Computed values

| formula | space group | case | measured | functional | remark | result |
|---|---|---|---|---|---|---|
| YGe2NbO8 | I-4m2 | - | - | mBJ | doubtful | mean electron effective mass 3.81 electron masses |
| chalcopyrite cadmium silicon phosphide | - | under uniaxial strain of +2.4% in the [110] direction | unstrained CdSiP2 (I-42d): refractive index = 3.379 (at 632.8 nm, along c, 300 K) | DFT-r2SCAN | - | lowest optical phonon at the zone centre (negative if imaginary) 69.00 cm⁻¹; mean electronic relative permittivity 9.651; long-wavelength refractive index (mean over directions) 3.107 |
| Na4AuIBrCl | P2/m | - | - | DFT-r2SCAN | - | shortest distance from Au to its first shell of neighbours 3.031 Å; longest distance from Au to its first shell of neighbours 3.042 Å |
| Ca2MgNAs | P4/mmm | - | - | PET-OMAD-S (machine-learned potential) | - | bulk modulus 73 GPa |
| titanium silicide Ti3Si2 | P4/mbm | - | - | DFT-HSE06 | - | formation energy -0.83 eV per atom |
| Ta-Mo-Pt compound Ta3Mo3Pt2 | R32 | - | - | PET-MAD-S 1.6 (machine-learned potential) | - | bulk modulus 197 GPa |
| HfPb2SiO8 | I-4m2 | keeping the HfSn2SiO8 lattice | - | DFT-HSE06 | - | computed smallest direct gap 3.341 eV |
| nickel orthovanadate (Ni3V2O8) | P-1 | - | Ni3V2O8 (Cmce): volume = 10.65 Å³/atom (diffraction) | DFT-PBEsol | - | volume 11.2 Å³ per atom |